TaVMo (Imma) / r2SCAN / volume 15.9 Å³/atom
NaBaSrO$_{6}$At (F-43m) / PET-MAD-S 1.6 (machine-learned potential) / volume 14.8 Å³/atom
Sc$_{6}$AlN$_{7}$ (I4/mmm), pressure: 1.5 GPa / PET-OMat-S (machine-learned potential) / volume 11.1 Å³/atom
CaPtO3 (P6322) / HSE06 / volume 13.8 Å³/atom; vs observed: CaPtO3 (Cmcm): volume 11.40 Å³/atom (diffraction)
WTiIr$_{2}$O$_{8}$ (Cmm2), (100) in-plane biaxial strain of -0.5% / LDA / volume 10.4 Å³/atom
LaScAl2O6 (P-3m1) / r2SCAN / volume 11.8 Å³/atom
RhCo$_{5}$ (P-62m) / PBEsol / volume 11.1 Å³/atom
Ag$_{3}$AuCd$_{2}$O$_{8}$ (P-1), (010) in-plane biaxial strain of -2.4% / PET-OMAD-S (machine-learned potential) / volume 12.1 Å³/atom